DFT results

When WMo3S7Se (space group P3m1) is calculated with HSE06@PBE, the calculated minimum vertical band gap is 1.835 eV.
When a 2D sheet of ZrSSe (with the lattice vectors of SnSSe) is calculated with HSE06@PBE, the calculated minimum vertical band gap is 2.389 eV.
We ran PBEsol0 on a sheet of As6SSe4Te4 and found that its calculated minimum vertical band gap is 2.118 eV.
Experiment gives AlGa2N3 (alloy, P63mc) a band gap of 4.09 eV (film, photoluminescence peak). We ran GW (G0W0@PBEsol) on AlGa2N3 (space group P3m1) (under uniaxial strain of +3% in the [11-20] direction) and found that its calculated minimum vertical band gap is 3.602 eV.
We ran GW (G0W0@PBE) on half-Heusler lithium zinc phosphide ((001) plane strained biaxially by +2%) and found that its calculated minimum vertical band gap is 1.946 eV.
We ran PBE+D3(BJ) on ordered In0.25Al0.75N (space group P3m1) and found that its calculated minimum vertical band gap is 1.478 eV.
Experiment gives W0.5Mo0.5SSe (alloy, P63/mmc) an optical gap of 1.74 eV (nanostructure, UV-Vis absorbance). When ordered W0.5Mo0.5SSe (space group Pm) is calculated with DFT (PBEsol), the calculated minimum vertical band gap is 1.126 eV.
As measured, unstrained NbCuO3 (C2/m) has a smallest direct gap of 2.09 eV (powder, diffuse reflectance). We ran DFT (PBEsol) on NbCuO3 (space group R-3c) (under uniaxial strain of -3% in the [11-20] direction) and found that its calculated minimum vertical band gap is 0.404 eV.